Simulation summary

GW (G0W0 from PBE) run on 2H-SiC [P63mc], -0.5% biaxial strain in the (10-10) plane finished: theoretical bandgap = 3.12 eV [lab value: unstrained SiC (2H, P63mc): band gap 3.33 eV]
DFT-LDA run on MgZnSSe [P3m1], at a pressure of 3 GPa finished: theoretical smallest direct gap = 1.645 eV
DFT (PBEsol) run on periclase (magnesium oxide), +0.8% uniaxial strain parallel to [001] finished: theoretical bandgap = 4.59 eV [lab value: unstrained MgO (rock salt, Fm-3m): band gap 7.83 eV]
PBEsol on HSE06 bands + SOC run on c-boron nitride, -1% isotropic strain within the (111) plane finished: one-third of the trace of the electron mobility tensor at 300 K = 1314 cm2/V·s, 300 K electron mobility averaged within the strain plane = 1344 cm2/V·s, mobility of electrons along the normal to the strained plane at T = 300 K = 1254 cm2/V·s, Tr(μh)/3 at T = 300 K = 453.0 cm2/V·s, in-plane averaged hole mobility μh (strained plane, T = 300 K) = 558.8 cm2/V·s, hole drift mobility perpendicular to the plane of strain (T = 300 K) = 241.3 cm2/V·s [lab value: BN (cubic, F-43m): hole mobility 500 cm²/(V s) (300 K, p-type, acceptor concentration 5e18 cm-3); unstrained BN (cubic, F-43m): electron mobility 200 cm²/(V s) (300 K)]
r2SCAN meta-GGA run on AlB2-type NbB2 [P6/mmm] finished: incompressibility = 296 GPa
DFT-LDA run on rock-salt LaTe [Fm-3m], -4.5% biaxial strain in the (111) plane finished: volume per atom = 31.1 A^3/atom [lab value: unstrained LaTe (Fm-3m): volume 32.91 Å³/atom (diffraction)]
r2SCAN meta-GGA run on B2 MgY [Pm3̄m] finished: volume per atom = 27.8 A^3/atom [lab value: volume 27.20 Å³/atom (diffraction)]
DFT (PBEsol) run on Ti [Fm-3m], -0.8% biaxial strain in the (111) plane finished: phonon-limited basal-plane resistivity at 300 K = 35.68 μΩ·cm, phonon contribution to the c-axis resistivity at 300 K = 35.16 μΩ·cm, e-ph coupling constant = 1.223, electronic mean free path at T = 300 K = 1.634 nm [lab value: unstrained Ti (P63/mmc): resistivity 48 μΩ cm (single crystal, along c, 273 K); unstrained Ti (hcp (α), P63/mmc): resistivity 46.9 μΩ cm (single crystal, in the basal plane, 300 K); unstrained Ti (hcp, P63/mmc): electron–phonon coupling constant 0.38]
DFT (PBEsol) run on Zr2Ga [I4/mcm] finished: calculated density = 7.083 g/cm3, average nearest-neighbor distance = 2.798 angstrom, lattice constant a = 6.619 angstrom, c-axis lattice parameter = 5.397 angstrom, average Ga-site bond length (10 nearest neighbors) = 2.818 angstrom [lab value: a = 6.708, c = 5.437 Å (diffraction)]
r2SCAN meta-GGA run on VGeSi [P4/nmm] finished: incompressibility = 160 GPa
r2SCAN meta-GGA run on PdRh [P4/mmm] finished: average DOS within approximately ±0.4 eV of the Fermi level = 1.580 states/eV per atom
r2SCAN meta-GGA run on TiMoCu₂ [Pmmm] finished: νH = 0.376, longitudinal sound velocity vl (polycrystalline) = 5.372 km/s, transverse sound velocity vt of the polycrystalline aggregate = 2.399 km/s, θD from elastic constants = 336.9 K
DFT (PBEsol) run on LiC [Immm], at a pressure of 2 GPa (remark: without LO-TO splitting) finished: highest Γ-point phonon frequency = 1897 1/cm [lab value: LiC (Immm) at ambient pressure: highest zone-centre phonon 1872 cm⁻¹ (powder, Raman at room temperature)]
optB86b-vdW run on C15 CaIr2 [Fd-3m] finished: average DOS within approximately ±0.2 eV of the Fermi level = 0.977 states/eV per atom
DFT (PBEsol) run on TiSiC₂ [P4̄m2], +1% isotropic strain within the (110) plane finished: strain along the (110) plane normal = -1.451 %
DFT (PBE) run on rock-salt strontium sulfide, ε_biax = +3.6% in the (001) plane, all other strains zero finished: theoretical smallest direct gap = 2.997 eV [lab value: unstrained SrS (NaCl type, Fm-3m): smallest direct gap 4.83 eV (single crystal, 2 K, direct gap at X point)]